We ran DFT-r2SCAN on the point defect Mn_{Co} in CoNi₂Cu₂ (P3̄m1, No. 164) (1 in 7) and found that its lattice constant a is 2.487 angstrom, its c is 10.27 angstrom, its average distance from the impurity site to the 12 nearest atoms is 2.507 angstrom and its relative change in volume per atom is 0.795 %.
We ran DFT-r2SCAN on the point defect Mn_{Ni} (site 4 of 5) in Co₂Pd₇Ni₅ (P3m1, No. 156) (6.67% Mn) and found that its lattice constant a is 2.674 angstrom, its c is 29.68 angstrom, its average distance from the impurity site to the 12 nearest atoms is 2.639 angstrom and its relative change in volume per atom is 0.334 %.
We ran DFT-r2SCAN on YPt₂B (P3₂12, No. 153) and found that its lattice constant a is 5.328 angstrom and its c is 7.946 angstrom.
When Br substituting for Cl in Ba4As2ClI (P2/m) (1 in 4) is calculated with DFT-HSE06, the lattice constant a is 8.319 angstrom, the cell parameter along the b axis is 4.800 angstrom, the c is 8.512 angstrom, the average distance from the impurity site to the 6 nearest atoms is 3.619 angstrom and the relative change in volume per atom is 0.541 %.
When a (010) slab of MgNi₅ (about 11 Å thick) is calculated with DFT-PBEsol, the lattice constant a is 3.531 angstrom, the cell parameter along the b axis is 3.557 angstrom, the average nearest-neighbor distance is 2.467 angstrom and the thickness d from the bottommost to the topmost atom is 8.924 angstrom.
When the point defect Al_{Fe} in FeCo₂NiB₄ (Pm, No. 6) (1 in 4) is calculated with DFT-r2SCAN, the lattice constant a is 3.901 angstrom, the cell parameter along the b axis is 2.996 angstrom, the c is 5.322 angstrom, the average distance from the impurity site to the 7 nearest atoms is 2.212 angstrom and the relative change in volume per atom is 1.839 %.
We ran DFT-r2SCAN on Pb substituting for In in AgCd2InSe4 (I-42m) (1 in 4) and found that its lattice constant a is 6.159 angstrom, its c is 12.17 angstrom, its average distance from the impurity site to the 4 nearest atoms is 2.798 angstrom and its relative change in volume per atom is 1.369 %.
When Y2ZnMnO6 (C2/m) is calculated with DFT-HSE06, the lattice constant a is 9.325 angstrom, the cell parameter along the b axis is 5.312 angstrom and the c is 5.349 angstrom.
When the point defect Al_{Zn} in Rh₂Zn (I4/mmm, No. 139) (1 in 9) is calculated with DFT-PBEsol, the lattice constant a is 2.721 angstrom, the c is 10.86 angstrom, the average distance from the impurity site to the 12 nearest atoms is 2.663 angstrom and the relative change in volume per atom is -0.064 %.
When the point defect La_{Sc} (site 2 of 4) in Sr₃Sc₄O₉ (R3, No. 146) (1 in 8) is calculated with DFT-r2SCAN, the lattice constant a is 5.749 angstrom, the c is 23.91 angstrom, the average distance from the impurity site to the 6 nearest atoms is 2.395 angstrom and the relative change in volume per atom is 4.098 %.
When TiIr₃ (P6₃/mmc, No. 194) is calculated with DFT-r2SCAN, the lattice constant a is 5.486 angstrom, the c is 4.398 angstrom, the mass per unit volume is 18.10 g cm⁻³, the average nearest-neighbor distance is 2.708 angstrom and the shortest interatomic distance d_min is 2.705 angstrom.
When GdSn₃ (P4/mmm, No. 123) is calculated with DFT-PBEsol, the lattice constant a is 4.646 angstrom and the c is 4.650 angstrom.
When Sc substituting for Zn in ilmenite-type ZnSnO3 (R-3) (1 in 8) is calculated with DFT-r2SCAN, the lattice constant a is 5.330 angstrom, the c is 14.16 angstrom, the average distance from the impurity site to the 6 nearest atoms is 2.135 angstrom and the relative change in volume per atom is 1.865 %.
We ran DFT-r2SCAN on the point defect Y_{Sc} (next to 2 Hf and 10 Sc) in Sc₇Hf₂ (P3̄1m, No. 162) (4.76% Y) and found that its lattice constant a is 5.620 angstrom, its c is 8.041 angstrom, its average distance from the impurity site to the 12 nearest atoms is 3.308 angstrom and its relative change in volume per atom is 1.079 %.
When GaAlSSe2 (Cc) is calculated with DFT-r2SCAN, the lattice constant a is 6.608 angstrom, the cell parameter along the b axis is 11.61 angstrom, the c is 6.658 angstrom, the mass per unit volume is 3.935 g cm⁻³, the average nearest-neighbor distance is 2.289 angstrom and the β (conventional cell) is 108.7 deg.
We ran DFT-HSE06 on macedonite (PbTiO₃) and found that its lattice constant a is 3.808 angstrom. In the lab, it shows a = 3.905 Å (tetragonal perovskite, 293 K).
When the point defect As_{Se} (site 1 of 4) in In₃Se₂S (P3m1, No. 156) (1 in 12) is calculated with r2SCAN+D3(BJ), the lattice constant a is 3.999 angstrom, the c is 24.57 angstrom, the average distance from the impurity site to the 3 nearest atoms is 2.574 angstrom and the relative change in volume per atom is -0.280 %.
We ran DFT-PBEsol on Bi substituting for Ge (site 4 of 5) in Ge5Si3C6 (Cm) (1 in 15) and found that its lattice constant a is 5.585 angstrom, its cell parameter along the b axis is 3.224 angstrom, its c is 20.10 angstrom, its average distance from the impurity site to the 3 nearest atoms is 2.243 angstrom and its relative change in volume per atom is 2.246 %.
We ran DFT-r2SCAN on the point defect Al_{Ga} in Ir₇Ga (Fm3̄m, No. 225) (1 in 4) and found that its lattice constant a is 7.679 angstrom, its average distance from the impurity site to the 12 nearest atoms is 2.707 angstrom and its relative change in volume per atom is -0.135 %.
When Ba₂HfSe₄ (P2₁/m, No. 11) is calculated with DFT-r2SCAN, the lattice constant a is 7.460 angstrom, the cell parameter along the b axis is 7.298 angstrom and the c is 9.194 angstrom.
When InAl₂As₃ (Cc, No. 9) is calculated with DFT-r2SCAN, the lattice constant a is 7.116 angstrom, the cell parameter along the b axis is 12.35 angstrom and the c is 7.106 angstrom.
We ran DFT-r2SCAN on the point defect Se_{S} in a sheet of YSI (1 in 12) and found that its lattice constant a is 4.197 angstrom, its cell parameter along the b axis is 5.369 angstrom, its thickness d from the bottommost to the topmost atom is 6.715 angstrom, its average distance from the impurity site to the 4 nearest atoms is 2.822 angstrom and its ΔA_atom/A_atom is 0.537 %.
We ran DFT-PBEsol on BaSi₂ (Pnma, No. 62) and found that its lattice constant a is 8.827 angstrom, its cell parameter along the b axis is 6.633 angstrom and its c is 11.35 angstrom. In experiments on it, a = 8.92, b = 6.75, c = 11.57 Å (diffraction, on the paper's own axes).
We ran DFT-r2SCAN on the point defect Cu_{Pt} in MnP-type PtSi (6.25% Cu) and found that its lattice constant a is 5.590 angstrom, its cell parameter along the b axis is 3.605 angstrom, its c is 5.945 angstrom, its average distance from the impurity site to the 10 nearest atoms is 2.630 angstrom and its relative change in volume per atom is -0.663 %.